{"compound": "Ti4AlSi3", "space_group": "Pm", "system": "Ga substituting for Si (site 2 of 3), 8.33% Ga", "method": "DFT (r2SCAN)", "length of lattice vector a [Å]": 5.073, "lattice constant b [Å]": 3.656, "unit cell dimension c [Å]": 6.630, "average distance from the impurity site to the 9 nearest atoms [Å]": 2.619, "relative variation of the volume per atom [%]": 0.662}
{"compound": "In2GaP2Sb", "space_group": "P3m1", "method": "DFT-PBEsol", "length of lattice vector a [Å]": 4.205, "unit cell dimension c [Å]": 20.71}
{"compound": "rhombohedral Ti2CN", "space_group": "R-3m, No. 166", "method": "DFT-PBEsol", "length of lattice vector a [Å]": 3.003, "unit cell dimension c [Å]": 14.75}
{"compound": "Mg2Zn3O5", "space_group": "R3m", "method": "DFT-PBEsol", "length of lattice vector a [Å]": 3.230, "unit cell dimension c [Å]": 39.41}
{"compound": "trigonal TaWTi2N4", "space_group": "P3m1, No. 156", "system": "oxygen incorporated on the nitrogen sublattice (O_N) (site 8 of 8), dopant: O, 12.5%", "method": "DFT-PBEsol", "length of lattice vector a [Å]": 2.863, "unit cell dimension c [Å]": 22.36, "average distance from the impurity site to the 6 nearest atoms [Å]": 2.234, "relative variation of the volume per atom [%]": -0.039}
{"compound": "hexagonal CdZn2Se3", "space_group": "P63mc, No. 186", "system": "lithium incorporated on the zinc sublattice (Li_Zn) (site 1 of 2), 1 out of 12", "method": "DFT-PBEsol", "length of lattice vector a [Å]": 4.060, "unit cell dimension c [Å]": 20.30, "average distance from the impurity site to the 4 nearest atoms [Å]": 2.503, "relative variation of the volume per atom [%]": -0.136}
{"compound": "monoclinic MgZn2O3", "space_group": "Cm, No. 8", "system": "gallium incorporated on the zinc sublattice (Ga_Zn) (site 3 of 4), dopant: Ga, 12.5%", "method": "DFT-PBEsol", "length of lattice vector a [Å]": 11.83, "lattice constant b [Å]": 3.265, "unit cell dimension c [Å]": 7.679, "average distance from the impurity site to the 4 nearest atoms [Å]": 1.896, "relative variation of the volume per atom [%]": 1.079}
{"compound": "CoAgAl2", "space_group": "P4/mmm", "method": "DFT-PBE", "length of lattice vector a [Å]": 2.881, "unit cell dimension c [Å]": 6.817, "ρ [g/cm³]": 6.478, "mean NN distance [Å]": 2.570, "closest atom–atom distance [Å]": 2.473}
{"compound": "orthorhombic ZnGeN2", "space_group": "Pna21", "method": "DFT (LDA)", "length of lattice vector a [Å]": 5.405, "lattice constant b [Å]": 6.351, "unit cell dimension c [Å]": 5.148, "ρ [g/cm³]": 6.240, "mean NN distance [Å]": 1.885, "mean bond length at the Ge site for 4-fold coordination [Å]": 1.853, "experimental value": "a = 6.44, b = 5.467, c = 5.191 Å (ordered orthorhombic, wurtzite-derived, Pna21 setting, x-ray diffraction, on the paper's own axes)"}
{"compound": "TaNbAl6", "space_group": "C2/m", "system": "Zn substituting for Al (next to 8 Al, 1 Nb and 3 Ta), 1 in 18", "method": "DFT-PBEsol", "length of lattice vector a [Å]": 9.384, "lattice constant b [Å]": 3.819, "unit cell dimension c [Å]": 7.634, "average distance from the impurity site to the 12 nearest atoms [Å]": 2.799, "relative variation of the volume per atom [%]": -0.257}
{"compound": "NaI", "space_group": "Fm-3m", "method": "DFT (r2SCAN)", "length of lattice vector a [Å]": 6.446, "ρ [g/cm³]": 3.717, "mean NN distance [Å]": 3.223, "closest atom–atom distance [Å]": 3.223, "experimental value": "a = 6.462 Å (NaCl structure), density = 3.667 g/cm³ (NaCl type, 293 K, X-ray)"}
{"compound": "C15 ThIr2", "method": "DFT (r2SCAN)", "length of lattice vector a [Å]": 7.674, "experimental value": "a = 7.664 Å (C15)"}
{"compound": "monoclinic InGaAlN3", "space_group": "P21, No. 4", "method": "DFT (r2SCAN)", "length of lattice vector a [Å]": 5.670, "lattice constant b [Å]": 5.273, "unit cell dimension c [Å]": 5.675, "ρ [g/cm³]": 5.723, "mean NN distance [Å]": 1.943, "conventional-cell β [degrees]": 119.9}
{"compound": "tetragonal MgSc2Ga2", "space_group": "P4/mbm, No. 127", "method": "DFT-PBEsol", "length of lattice vector a [Å]": 7.185, "unit cell dimension c [Å]": 3.757, "experimental value": "a = 7.158, c = 3.917 Å (293 K, diffraction)"}
{"compound": "monoclinic NiTe2", "space_group": "C2/m, No. 12", "method": "PBE+D3(BJ)", "length of lattice vector a [Å]": 6.657, "lattice constant b [Å]": 3.842, "unit cell dimension c [Å]": 5.103, "ρ [g/cm³]": 7.987, "mean NN distance [Å]": 2.575, "mean bond length at the Ni site for 6-fold coordination [Å]": 2.576, "experimental value": "NiTe2 (melonite, P-3m1): density = 7.575 g/cm³ (X-ray density)"}
{"compound": "orthorhombic InGaPAs", "space_group": "I212121, No. 24", "system": "silicon incorporated on the arsenic sublattice (Si_As), 1 out of 8", "method": "DFT-PBE", "length of lattice vector a [Å]": 5.836, "lattice constant b [Å]": 5.829, "unit cell dimension c [Å]": 11.69, "average distance from the impurity site to the 4 nearest atoms [Å]": 2.510, "relative variation of the volume per atom [%]": -0.245}